Q: What does DFT-HSE06 give for lead(II) oxide (PbO) [P6_3mc]?
A: The computed lowest direct band-gap energy E_dir is 2.208 eV.
Measurements on PbO (P4/nmm) find a smallest direct gap of 2.84 eV (300 K, optical absorption).

Q: What does DFT-HSE06 give for orthorhombic barium indate ((001) in-plane biaxial strain of -1%)?
A: The computed lowest direct band-gap energy E_dir is 2.254 eV.
In the lab, Ba2In2O5 (Ima2) shows an optical gap of 2.94 eV (at an unstated temperature, by diffuse reflectance spectroscopy, on a polycrystal).

Task: estimate the vdW-DF-cx result for nitrogen (N) [Immm] (under 4.5 GPa).
Answer: computed lowest direct band-gap energy E_dir 6.598 eV
In experiments on N2 (Pa-3), the optical gap is 8.5 eV (film, 6 K, VUV absorption).

Q: What does r²SCAN0 give for Ga4Al3PAs6 [R3m]?
A: The computed lowest direct band-gap energy E_dir is 2.721 eV.